Computed values

Crystal & Symmetry & System & Theory & Remark & Result & lab value \\
\hline
In$_2$GaSe$_3$ & - & free-standing 2D crystal, uniaxially strained by -0.5% along a shortest lattice vector & WC & - & hole effective mass m$_h$* harmonically averaged over directions 3.110 m0 & - \\
β-quartz SiO$_2$ & - & +0.75% uniaxial deformation along [1-100] & r2SCAN & doubtful & hole effective mass m$_h$* harmonically averaged over directions 2.432 m0 & - \\
CuAu-ordered Ga$_2$PAs & - & -1% isotropic strain within the (100) plane & GFN1-xTB (tight binding) & - & energy difference ΔE with respect to the unstrained lattice 1.811 meV per atom; mean biaxial stress (tension positive) -1.266 GPa & - \\
tetragonal ZnSnO$_2$ & P4mm & - & HSE06@PBE & - & calculated energy band gap 2.17 eV & - \\
KLiH2S2 & P-4m2 & at 16 GPa & PBEsol & - & electron effective mass 0.26 m0 & - \\
monoclinic HfZrCl$_8$ & P2 & - & r2SCAN+D3(BJ) & - & minimum first-shell distance around Hf 2.301 angstrom; maximum first-shell Hf–neighbour separation r$_{max}$ 2.634 angstrom & - \\
BeIn2P2S & P-6m2 & - & PBE & - & V/N 23.3 Å3/atom & - \\
Fe3PtNi2 & P4/mmm & on the lattice of Fe3PtPd2 & LAK & - & total magnetic moment per atom 1.90 μB/atom & - \\
trigonal Pt$_3$S$_2$Se$_4$ & P3m1 & +1.5% isotropic strain within the (0001) plane & PBE+D3(BJ) & - & lattice parameter a 3.764 angstrom; cell parameter along the c axis 13.96 angstrom; mass density 9.358 g/cc; mean nearest-neighbour distance 2.490 angstrom; minimum first-shell distance around Se 2.513 angstrom; maximum first-shell Se–neighbour separation r$_{max}$ 2.524 angstrom & - \\
tetragonal In$_4$AlPAs$_4$ & I4mm & - & PET-OMAD-S (machine-learned potential) & without LO-TO splitting & highest phonon wavenumber at q = 0 (without LO–TO splitting) 310 cm^-1 & - \\
Sr3InNbO7 & I4mm & - & PBEsol & - & mass density 5.622 g/cc; mean nearest-neighbour distance 2.121 angstrom; lattice parameter a 4.041 angstrom; cell parameter along the c axis 21.07 angstrom; ⟨d⟩ from the In site to its 5 NNs 2.056 angstrom & - \\
trigonal Sb$_2$TeSe & P3m1 & +2% (0001) biaxial strain, out-of-plane dimension fixed & HSEsol & doubtful: the step to a band edge, which was taken from another method's bands, may not hold here & calculated energy band gap 0.19 eV & - \\
LiNbO3-type MgSnO$_3$ & - & -1% uniaxial deformation along [0001] & PBE0@PBE & - & calculated energy band gap 4.75 eV & MgSnO3 (phase not stated): optical gap = 3.38 eV (film, direct allowed, spray-deposited from 1:1 Mg:Sn solution, annealed at 500 C, Tauc plot) \\
Si$_3$C$_5$ & - & free-standing 2D crystal, biaxial in-plane strain ε = -0.8% & GFN1-xTB (tight binding) & - & calculated energy band gap 0.00 eV & - \\
tetragonal LuCo$_2$GeSi & I4mm & - & PBE & - & bulk modulus K 142 GPa & - \\
TiN & - & - & rSCAN & - & DOS near E$_F$ (about ±0.2 eV) 0.408 states/eV per atom; Fermi-surface average of v$_F$ 7.278 10⁵ m/s & - \\
rhombohedral Mg$_2$Sn$_3$O$_5$ & R3m & constrained to the Mg$_2$Zn$_3$O$_5$ lattice & rSCAN & - & DOS near E$_F$ (about ±0.2 eV) 0.287 states/eV per atom & - \\
hexagonal ThIrIn & P-62m & - & r2SCAN & - & DOS near E$_F$ (about ±0.2 eV) 0.638 states/eV per atom & - \\
cubic LiPdGa$_2$ & Fm-3m & +1.6% isotropic strain within the (001) plane & PET-MAD-S 1.6 (machine-learned potential) & - & lowest ω$_{opt}$(Γ) (< 0 if imaginary) 135.3 cm^-1 & - \\
orthorhombic NiGe & Pnma & - & PET-OMAD-S (machine-learned potential) & - & V/N 13.1 Å3/atom & volume = 13.40 Å³/atom (diffraction) \\
orthorhombic Y$_3$NbO$_7$ & Cmmm & at 5 gigapascals & r2SCAN & - & hole effective mass m$_h$* harmonically averaged over directions 1.514 m0 & - \\
cubic ZrO$_2$ & Fm-3m & at 9 gigapascals & PBE0 & - & calculated energy band gap 5.86 eV & ZrO2 (cubic fluorite, Fm-3m) at ambient pressure: band gap = 5.8 eV (indirect) \\
hexagonal WMo$_3$C$_4$ & P6$_3$/mmc & -2.4% isotropic strain within the (0001) plane & r2SCAN & - & lattice parameter a 5.693 angstrom; cell parameter along the c axis 5.779 angstrom; mass density 10.64 g/cc; mean nearest-neighbour distance 2.186 angstrom; minimum first-shell distance around W 2.183 angstrom; maximum first-shell W–neighbour separation r$_{max}$ 2.183 angstrom & - \\
Sn3Si5C4Ge4 & P3m1 & at 5 GPa & WC & - & DOS near E$_F$ (about ±0.4 eV) 0.167 states/eV per atom & - \\
tetragonal Sn$_2$Pb$_2$Se$_3$Te & P4/mmm & - & PET-OMAD-S (machine-learned potential) & - & bulk modulus K 50 GPa & - \\
diamond (C) & - & +3% isotropic strain within the (001) plane & PBEsol & - & total (electronic + ionic) dielectric constant 6.0 & unstrained C (diamond, Fd-3m): static permittivity = 5.7 (dc) \\
trigonal Al$_3$NP$_2$ & P3m1 & - & PBE & - & bulk modulus K 98 GPa & - \\
cubic Zr$_4$CN$_3$ & Pm-3m & - & PBEsol & - & mass density 7.222 g/cc; mean nearest-neighbour distance 2.292 angstrom; lattice parameter a 4.584 angstrom; ⟨d⟩ from the Zr site to its 6 NNs 2.292 angstrom & - \\
monoclinic PtNi$_3$Ge$_2$Si$_2$ & Pm & - & SevenNet-l3i5 (machine-learned potential) & without LO-TO splitting & highest phonon wavenumber at q = 0 (without LO–TO splitting) 373 cm^-1 & - \\
ScCd4 & I4/m & - & PW91 & doubtful: it includes the strain energy of another functional's geometry & formation energy per atom -0.10 eV atom⁻¹ & - \\
monoclinic Al$_2$Ga$_2$P$_3$As & Pm & - & GFN1-xTB (tight binding) & - & V/N 22.0 Å3/atom & - \\
tetragonal B$_2$Te$_5$ & I4/m & - & r2SCAN+D3(BJ) & doubtful: it includes the strain energy of another functional's geometry & formation energy per atom 0.16 eV atom⁻¹ & - \\